According to HSE06, trigonal Cd₆Se₅Te in P3m1 has a calculated band gap Eg of 0.85 eV. At the vdW-DF-C09 level, D022 tantalum trialuminide (+2% uniaxial strain along [001]) shows a calculated band gap Eg of 0.00 eV. Experiment gives unstrained TaAl3 (I4/mmm) a band gap of 0 eV (metallic, no gap). At the GW (G0W0@PBE) level, monoclinic BST 50/50 in Pm shows a calculated band gap Eg of 3.54 eV. When BaSrTi2O6 (alloy, Pm-3m) is measured, the band gap is 3.46 eV (film, optical absorption edge). According to PBE, monoclinic SnCdZn₂O₄ in Pm has a calculated band gap Eg of 0.32 eV. At the PBEsol level, BaSi2 in P6/mmm (+1% uniaxial strain along [1-100]) shows a calculated band gap Eg of 0.00 eV. Experimentally, unstrained BaSi2 (phase not stated) has a band gap of 1.3 eV (indirect, approximate). At the HSE06@PBE level, cubic calcium hafnium oxide shows a calculated band gap Eg of 5.27 eV. At the vdW-DF level, monoclinic Ir₂Pt₂GeSi₃ in Pm shows a calculated band gap Eg of 0.00 eV. At the LDA level, tetragonal HfZr₂Nb₂N₅ in I4mm (at 5 GPa) shows a calculated band gap Eg of 0.00 eV. According to PBEsol, Pb3Se2Te in P-3m1 has a calculated band gap Eg of 0.44 eV. According to revPBE+D3(BJ), SnSi7C8 in P3m1 (-0.8% biaxial strain in the (0001) plane) has a calculated band gap Eg of 0.79 eV. According to HSE06, YSc6InN8 in Pmm2 has a calculated band gap Eg of 1.26 eV. According to LDA, trigonal Cd₅HgSe₆ in P-3m1 (at 2 GPa) has a calculated band gap Eg of 0.00 eV. At the HSE06@PBE level, orthorhombic CaPbZr₂S₆ in Pmm2 shows a calculated band gap Eg of 1.84 eV. At the PBE level, monoclinic BiSbSTe₂ in Pm (+0.75% biaxial strain in the (001) plane) shows a calculated band gap Eg of 0.18 eV. At the r²SCAN+rVV10 level, As2Te in Cmce (at 6 GPa) shows a calculated band gap Eg of 0.00 eV. According to HSE06@PBE, Zn2SeTe in R3m (+3% uniaxial strain along [0001], other dimensions held) has a calculated band gap Eg of 1.19 eV. Measurements on unstrained ZnSe0.5Te0.5 (alloy, F-43m) find a band gap of 2.12 eV. According to HSE06@PBE, a sheet of CdH2O2 has a calculated band gap Eg of 3.90 eV. According to PBEsol, cubic Y₃AlN₄ in P-43m has a calculated band gap Eg of 0.68 eV. According to HSE06@PBE, Ga3PAs2 in Cm (-2.4% uniaxial strain along [001]) has a calculated band gap Eg of 1.36 eV. According to LAK, orthorhombic InAlAsP in Pmm2 (-1% uniaxial strain along [100]) has a calculated band gap Eg of 1.74 eV. According to PBEsol, Na6MnCl8 in Fm-3m (-1.5% uniaxial strain along [110]) has a calculated band gap Eg of 2.34 eV. According to HSEsol, 1T-hafnium(IV) selenide in P-3m1 (-1.5% biaxial strain in the (0001) plane) has a calculated band gap Eg of 0.62 eV. In the lab, unstrained HfSe2 (P-3m1) shows a band gap of 1.1 eV. According to r2SCAN, orthorhombic Al₈P₇As in Pmm2 has a calculated band gap Eg of 1.80 eV. According to PW91, trigonal YAlN₂ in P3m1 has a calculated band gap Eg of 1.84 eV. According to LAK, hexagonal La₂In in P6₃/mmc has a calculated band gap Eg of 0.00 eV. According to HSE06, a sheet of As2Te3 (+1.5% uniaxial strain along a shortest lattice vector, other dimensions held) has a calculated band gap Eg of 0.95 eV. According to LDA, tetragonal GeSiS₄ in I-4 (+2% biaxial strain in the (001) plane, other dimensions held) has a calculated band gap Eg of 2.24 eV. According to optB88-vdW, monoclinic WSTe in Pm (-3% uniaxial strain along [010]) has a calculated band gap Eg of 0.00 eV. At the r2SCAN level, ThNiPb in P-62m shows a calculated band gap Eg of 0.00 eV. At the PBEsol level, trigonal NiCuAl in P3m1 (+1.2% biaxial strain in the (10-10) plane) shows a calculated band gap Eg of 0.00 eV. According to SCAN, MnFePtCo5 in Pmmm (+2% uniaxial strain along [010], other dimensions held) has a calculated band gap Eg of 0.00 eV. According to MS2, cubic NiSc in Pm-3m (-3% biaxial strain in the (001) plane) has a calculated band gap Eg of 0.00 eV.